{"compound": "Zn2Ni3La", "space_group": "P6/mmm, no. 191", "method": "r²SCAN", "states at the Fermi level [per eV per atom]": 0.47}
{"compound": "YKHP3O10", "space_group": "P-1, no. 2", "method": "r²SCAN", "theoretical least direct gap [eV]": 6.43}
{"compound": "CoTeBr", "space_group": "R3m, no. 160", "method": "HSE", "theoretical band gap [eV]": 1.54}
{"compound": "NbVMo", "space_group": "I4mm", "method": "r²SCAN", "shear modulus [GPa]": 34.2, "Young's modulus [GPa]": 97.2, "Poisson ratio": 0.42, "density [g/cm³]": 8.53, "hydrostatic bulk modulus [GPa]": 206, "universal anisotropy index": 4.9, "experimental value": "NbVMo (alloy, Im-3m): shear modulus = 61.1 GPa (Hill average of constants from in-situ neutron diffraction), Young's modulus = 167.9 GPa (Hill average of constants from in-situ neutron diffraction), Poisson's ratio = 0.375 (Hill average of constants from in-situ neutron diffraction), bulk modulus = 223.1 GPa (from elastic constants measured by in-situ neutron diffraction)"}
{"compound": "Pd5Fe4V", "space_group": "P4/mmm, no. 123", "method": "r²SCAN", "largest spin moment within a sphere [μB]": 3.26}
{"compound": "In3ZnSr", "space_group": "Cmcm, no. 63", "method": "r²SCAN", "wavelength (dip in reflectance) [nm]": 540, "reflectance (dip in reflectance) [%]": 57}
{"compound": "In2CuSc3", "space_group": "P4/mmm, no. 123", "method": "r²SCAN", "nearest neighbours (Sc–Cu) [Å]": 2.80, "nearest neighbours (Sc–In) [Å]": 3.11}
{"compound": "Pt3NaO4", "space_group": "Pm-3n, no. 223", "method": "r²SCAN", "remark": "metallic, and in good metals electrons carry most of the heat", "bulk over shear modulus": 3.03, "longitudinal sound speed [km/s]": 5.13, "transverse sound speed [km/s]": 2.45, "mean sound speed [km/s]": 2.76, "Debye temperature [K]": 363, "minimum lattice thermal conductivity [W/(m K)]": 1.1}
{"compound": "Co2Hf2Y", "space_group": "I4/mmm, no. 139", "method": "r²SCAN", "states at the Fermi level [per eV per atom]": 0.58}
{"compound": "CsPuH2Cl8", "space_group": "P-1", "method": "r2SCAN+rVV10 shifted to the HSE06 gap", "theoretical onset above band gap [eV]": 0.36, "onset of direct absorption at 10 per μm [eV]": 2.89, "direct absorption at 589 nm [per μm]": 0.00, "efficiency of an ideal solar cell 0.5 μm thick by direct absorption [%]": 8.3}
{"compound": "InNb4C2Se", "space_group": "P-6m2, no. 187", "method": "r²SCAN", "nearest neighbours (Nb–C) [Å]": 2.19, "nearest neighbours (Nb–Se) [Å]": 2.71, "nearest neighbours (Nb–In) [Å]": 3.04}
{"compound": "Ru4MgY5", "space_group": "P4/mmm, no. 123", "method": "r²SCAN", "absorption of a small sphere in water (400 to 700 nm) [μm²/μm³]": 20, "absorption of a small sphere in water (700 to 1350 nm) [μm²/μm³]": 7.4}
{"compound": "GaBa5LiN3F5", "space_group": "Pnma, no. 62", "method": "r²SCAN", "mean electron mass [electron masses]": 2.30}
{"compound": "Ni5CuBr12", "space_group": "C2/m, no. 12", "method": "r2SCAN+U+rVV10", "electrons per atom (filled shells, Cu 3d)": 9.5, "band centre from the valence band top (filled shells, Cu 3d) [eV]": -3.59, "electrons per atom (filled shells, Ni 3d)": 8.3, "band centre from the valence band top (filled shells, Ni 3d) [eV]": -3.59, "electrons per atom (filled shells, Br 4p)": 5.5, "band centre from the valence band top (filled shells, Br 4p) [eV]": -2.32}
{"compound": "GaSrLi", "space_group": "I4/mmm, no. 139", "method": "r²SCAN", "nearest neighbours (Ga–Ga) [Å]": 2.58, "nearest neighbours (Li–Ga) [Å]": 2.70, "nearest neighbours (Sr–Ga) [Å]": 3.34}
{"compound": "InRh5Y2Ge2", "space_group": "P4/mbm, no. 127", "method": "r²SCAN", "reflectance (450 nm) [%]": 43, "reflectance (550 nm) [%]": 53, "reflectance (633 nm) [%]": 57, "reflectance (650 nm) [%]": 57}
{"compound": "AlCoFeTa", "space_group": "F-43m, no. 216", "method": "r²SCAN", "interband ε2 (3 eV)": 21, "interband ε2 (5 eV)": 10}
{"compound": "Mg3Pd4Bi", "space_group": "R-3m", "method": "r²SCAN", "permittivity at 633 nm (ε1)": -8.2, "permittivity at 633 nm (ε2)": 11}
{"compound": "BaNiP2O8", "space_group": "C2/m, no. 12", "method": "r2SCAN+U", "net moment [μB per atom]": 0.00}
{"compound": "AlHBr4", "space_group": "C2/c, no. 15", "method": "r2SCAN + SOC", "valence spin splitting [meV]": 0.00, "valence spin splitting coefficient α [eV Å]": 0.00, "conduction spin splitting [meV]": 0.00, "conduction spin splitting coefficient α [eV Å]": 0.00}
{"compound": "Th2SbN2", "space_group": "I4/mmm, no. 139", "method": "r²SCAN", "reflectance (450 nm) [%]": 29, "reflectance (550 nm) [%]": 20, "reflectance (633 nm) [%]": 15, "reflectance (650 nm) [%]": 15}
{"compound": "GaYPbCl6", "space_group": "P4_2nm, no. 102", "method": "r2SCAN+rVV10", "energy above hull [meV/atom]": 94, "cohesive energy [eV/atom]": 3.84, "density [g/cm³]": 3.45, "formation energy with spin-orbit coupling [eV/atom]": -1.769}
{"compound": "ν-europium borate", "method": "r²SCAN", "nearest neighbours (B–O) [Å]": 1.35, "nearest neighbours (Eu–O) [Å]": 2.26}
{"compound": "Ga3ZnGd2", "space_group": "Cm, no. 8", "method": "r²SCAN", "nearest neighbours (Zn–Ga) [Å]": 2.53, "nearest neighbours (Ga–Ga) [Å]": 2.58, "nearest neighbours (Gd–Ga) [Å]": 3.05}